Calculated properties

Task: estimate the PET-MAD-S 1.6 (machine-learned potential) result for PdSiSe (space group Pca21).
Answer: polycrystalline shear modulus in the Voigt-Reuss-Hill approximation 56.79 GPa, VRH Young's modulus 145.4 GPa, Poisson's ratio νH in the Hill approximation 0.281, polycrystalline longitudinal sound velocity 5.325 km s⁻¹, speed of sound (shear waves, polycrystal) 2.941 km s⁻¹ and Debye characteristic temperature from elastic data 372.3 K

Task: estimate the r2SCAN+D3(BJ) result for C16H6Cl2N4 (space group P21/c, no. 14) (pressure: 1.5 GPa).
Answer: cell length a 3.562 Å, length of lattice vector b 18.66 Å, lattice parameter c 8.911 Å, density 1.884 g/cc, average distance from each atom to its closest neighbor 1.252 Å and minimum distance from C to its nearest neighbors 1.080 Å

Task: estimate the HSE06@PBE result for HfAl2ZnN4 (space group Pm, no. 6).
Answer: computed minimum vertical band gap 3.826 eV

Q: What does GFN1-xTB (tight binding) give for AlGa3NP3 (space group Amm2, no. 38)?
A: The bulk elastic modulus is 71 GPa.

Q: What does TM give for InAgSeTe (space group R3m, no. 160) (under biaxial strain of -2.4% in the (0001) plane) (remark: doubtful)?
A: The average vF is 3.252 10⁵ m/s.

Q: What does LDA give for VNi2AgS4 (space group P-42m, no. 111) (under biaxial strain of +2% in the (001) plane) (remark: doubtful: the smearing may have much effect on the result)?
A: The net magnetic moment μ is 0.00 μB/atom.

Task: estimate the LDA result for C3Te2 (space group Cmce, no. 64) (pressure: 2 GPa).
Answer: electronic density of states near the Fermi level (within about 0.4 eV) 0.251 states/eV per atom

Q: What does HSE12s give for InRh2Ta2 (space group I4/mmm, no. 139)?
A: The V/N is 16.7 Å³ per atom.

Task: estimate the HSE result for SnSr2O4 (space group Fddd, no. 70).
Answer: computed minimum vertical band gap 4.094 eV and median optical transition energy 10.38 eV
As measured, SnSr2O4 (Cmce) has an optical gap of 4.6 eV (roughly, at an unstated temperature, by optical absorption).

Q: What does BEEF-vdW give for BiEu2Sb2 (space group Immm, no. 71) (+1% [010] uniaxial strain)?
A: The net magnetic moment μ is 2.74 μB/atom.

Q: What does HISS give for MnHf2Se3S3 (space group Cm, no. 8)?
A: The net magnetic moment μ is 0.33 μB/atom.

Task: estimate the GGA-PBEsol result for ZnRuBa2O6 (space group Fm-3m, no. 225) (remark: not the ground state; without LO-TO splitting).
Answer: top zone-centre optical mode 717 1/cm

Q: What does EAM (force field) give for Ta5W3 (space group R32) (+1% uniaxial strain along [0001])?
A: The V/N is 17.5 Å³ per atom.

Task: estimate the optB88-vdW result for SnAs4Se7 (space group P-3m1).
Answer: V/N 25.3 Å³ per atom

Q: What does HSE06+D3 give for C18H10Cl2O2S2 (space group P-1) (at 4 GPa)?
A: The computed band gap is 1.86 eV.
Experimentally, C18H10Cl2O2S2 (P-1) at ambient pressure has an optical gap of 2.08 eV (295 K, optical spectroscopy).

Q: What does HSE give for Al3AgTi (space group P3m1, no. 156) (remark: doubtful: it includes the strain energy of another functional's geometry)?
A: The heat of formation is -0.02 eV/atom.